| Formula | Symmetry | System | Functional | Remark | Result | measured |
|---|---|---|---|---|---|---|
| InGaAlP3 | #156 | - | DFT-PBE | - | a-axis lattice constant 3.998 angstrom; lattice constant c 9.811 angstrom; volumetric mass density 3.722 g cm⁻³; ⟨dNN⟩ 2.407 angstrom | - |
| Ga4B2N3Sb3 | Cm | - | rSCAN | doubtful: it includes the strain energy of another functional's geometry | formation energy 0.05 eV/atom | - |
| LiGaO2 (lithium gallate) | #194 | - | DFT (LDA) | - | volume per atom 10.5 Å^3/atom | LiGaO2 (Pna21): volume = 10.75 Å³/atom (diffraction) |
| HfWV2Si4 | #6 | - | revTPSS | - | D(E) averaged from about 0.2 eV below to about 0.2 eV above EF 0.735 states/eV per atom | - |
| RhSn | P213 | +0.5% uniaxial strain along [110] | DFT (LDA) | - | volume per atom 16.6 Å^3/atom | unstrained RhSn (P213): volume = 16.90 Å³/atom (diffraction) |
| Ta5Hf3C8 | R-3m | - | MACE-MPA-0 (machine-learned potential) | - | elastic constant C44 246.1 GPa | - |
| InAlO3 | - | sheet, on the lattice of GaAlO3 | DFT-PBE | without LO-TO splitting | highest optical phonon frequency at Γ 661 cm-1 | - |
| TaNbAsP | Imm2 | at 7.5 GPa | rSCAN | - | D(E) averaged from about 0.2 eV below to about 0.2 eV above EF 0.145 states/eV per atom | - |
| ordered Mg0.25Zn0.75O | #156 | +3% isotropic strain within the (0001) plane | PET-MAD-S 1.6 (machine-learned potential) | - | energy relative to the unstrained structure 13.20 meV/atom; avg. in-plane stress (+ = tension) 5.614 GPa | - |
| LaYSc2O6 | #156 | - | WC | doubtful: it includes the strain energy of another functional's geometry | formation energy -3.57 eV/atom | - |
| Zr2TiSiO8 | I-4m2 | - | DFT-PBE | without LO-TO splitting | highest optical phonon frequency at Γ 919 cm-1 | - |
| AuAg3In3Ga | Amm2 | -3% biaxial strain in the (010) plane | DFT-PBEsol | - | D(E) averaged from about 0.2 eV below to about 0.2 eV above EF 0.352 states/eV per atom | - |
| 2H-SiC | P63mc | +0.75% biaxial strain in the (0001) plane | DFT-PBE | - | harmonic mean of the directional hole effective masses 0.595 m0; energy relative to the unstrained structure 2.085 meV/atom; avg. in-plane stress (+ = tension) 4.227 GPa | unstrained SiC (phase not stated): hole mass = 1 m_e |
| ZrSiC2 | P63mc | - | GW (G0W0@PBE) | - | calculated VBM–CBM gap 1.11 eV | - |
| PdCo5 | #187 | +2.4% equibiaxial strain in (11-20), other strain components zero | DFT (LDA) | - | D(E) averaged from about 0.2 eV below to about 0.2 eV above EF 1.024 states/eV per atom; spin polarization near the Fermi level -65.65 %; highest spin magnetic moment among all atomic sites 1.734 Bohr magnetons | - |
| AlB3P4 | #215 | - | DFT-PBEsol | without LO-TO splitting | highest optical phonon frequency at Γ 699 cm-1 | - |